Computed values

BaB2ZrS3O3 (P1); r2SCAN (remark: without LO-TO splitting); highest optical phonon frequency at Γ 1242 1/cm
ordered Cd0.6Hg0.4S (R3m), -3% [0001] uniaxial strain, lateral dimensions fixed; r2SCAN (remark: without LO-TO splitting); highest optical phonon frequency at Γ 303 1/cm
gahnite (zinc aluminate), -3% equibiaxial strain in (110); r²SCAN+D3(BJ)-ATM (remark: without LO-TO splitting); highest optical phonon frequency at Γ 824 1/cm; vs experiment: unstrained ZnAl2O4 (Fd-3m): highest zone-centre phonon = 758 cm⁻¹ (single crystal, Raman)
AgHg2GaS4 (I-42m), -1% biaxial strain in the (001) plane; r2SCAN (remark: without LO-TO splitting); highest optical phonon frequency at Γ 332 1/cm
HgNaSbS4 (I-4); LDA (remark: doubtful: it relaxed to a cell whose proportions differ from the given one's by over 8%; without LO-TO splitting); highest optical phonon frequency at Γ 370 1/cm
ScLuB2O6 (R-3), +1% [0001] uniaxial strain; r2SCAN (remark: without LO-TO splitting); highest optical phonon frequency at Γ 1242 1/cm
B4N2PAs (P3m1), pressurized to 12 GPa; HISS (remark: without LO-TO splitting); highest optical phonon frequency at Γ 1149 1/cm
PdKCsCl4 (Pmmm), +1.5% equibiaxial strain in (001); PBEsol (remark: without LO-TO splitting); highest optical phonon frequency at Γ 331 1/cm
Pt2Co (Immm); r2SCAN (remark: without LO-TO splitting); highest optical phonon frequency at Γ 190 1/cm
PdPtFeTa (I-4m2), +2% equibiaxial strain in (001); HSE06 (remark: without LO-TO splitting); highest optical phonon frequency at Γ 200 1/cm
CoInSi (P21/m); r2SCAN (remark: without LO-TO splitting); highest optical phonon frequency at Γ 402 1/cm
Ru3W (P4/mmm); PET-MAD-S 1.6 (machine-learned potential) (remark: without LO-TO splitting); highest optical phonon frequency at Γ 205 1/cm
AlCuMg2Se4 (I-42m), +3% equibiaxial strain in (100); HSE06 (remark: without LO-TO splitting); highest optical phonon frequency at Γ 351 1/cm
Mg4KSb3 (P4/mmm), pressurized to 2 GPa; PBEsol (remark: without LO-TO splitting); highest optical phonon frequency at Γ 285 1/cm
elpasolite-type AlNaCs2F6; PBEsol (remark: without LO-TO splitting); highest optical phonon frequency at Γ 521 1/cm
Pd4Mo (I4/m), +3% equibiaxial strain in (001); r2SCAN (remark: without LO-TO splitting); highest optical phonon frequency at Γ 205 1/cm
Cu2ZrTe3 (C2/m), at 2 GPa; r2SCAN (remark: without LO-TO splitting); highest optical phonon frequency at Γ 244 1/cm
CdZn3Te4 (P-4m2); r²SCAN+D4 (remark: without LO-TO splitting); highest optical phonon frequency at Γ 194 1/cm
Cd2Rb2SSe2 (C2/m); PET-OMAD-S (machine-learned potential) (remark: without LO-TO splitting); highest optical phonon frequency at Γ 336 1/cm
ZrBi2MgO6 (R-3); LDA (remark: without LO-TO splitting); highest optical phonon frequency at Γ 697 1/cm
Mg2SiO4 (magnesium orthosilicate) (Cmc21), +1.2% equibiaxial strain in (001); PBEsol (remark: without LO-TO splitting); highest optical phonon frequency at Γ 874 1/cm; vs experiment: unstrained Mg2SiO4 (Fd-3m): highest zone-centre phonon = 834 cm⁻¹ (Raman)
HfSb2 (hafnium diantimonide) (P4/nmm), [110]–[001] shear strain: +4.5%; PBEsol (remark: without LO-TO splitting); highest optical phonon frequency at Γ 207 1/cm
PbRe2O6 (P-31m); SevenNet-l3i5 (machine-learned potential) (remark: without LO-TO splitting); highest optical phonon frequency at Γ 554 1/cm
SnIn (P4/mmm), pressurized to 2 GPa; r2SCAN (remark: without LO-TO splitting); highest optical phonon frequency at Γ 95 1/cm
CoMn3Ni4 (P4/mmm), +1.6% uniaxial strain along [110]; PBEsol (remark: not the ground state; without LO-TO splitting); highest optical phonon frequency at Γ 286 1/cm
CuRhZrSc (F-43m); HSE06 (remark: without LO-TO splitting); highest optical phonon frequency at Γ 234 1/cm
ordered Hf0.5Ti0.5Sn (P4/mmm); optB88-vdW (remark: without LO-TO splitting); highest optical phonon frequency at Γ 215 1/cm
ordered MgS0.25Te0.75 (Cm); PBEsol (remark: without LO-TO splitting); highest optical phonon frequency at Γ 326 1/cm
AgBa2O3 (Immm); LDA (remark: without LO-TO splitting); highest optical phonon frequency at Γ 533 1/cm
Rb2LiIrI6 (P-3m1); HSE06 (remark: without LO-TO splitting); highest optical phonon frequency at Γ 221 1/cm
Al3PdZr2 (R-3m), +1.5% [1-100] uniaxial strain; EAM (force field) (remark: doubtful: it relaxed to a cell whose proportions differ from the given one's by over 8%; without LO-TO splitting); highest optical phonon frequency at Γ 384 1/cm
ordered Hf0.6Zr0.4S1.2Se0.8 (P3m1); PET-OMat-S+D3(BJ) (machine-learned potential) (remark: without LO-TO splitting); highest optical phonon frequency at Γ 341 1/cm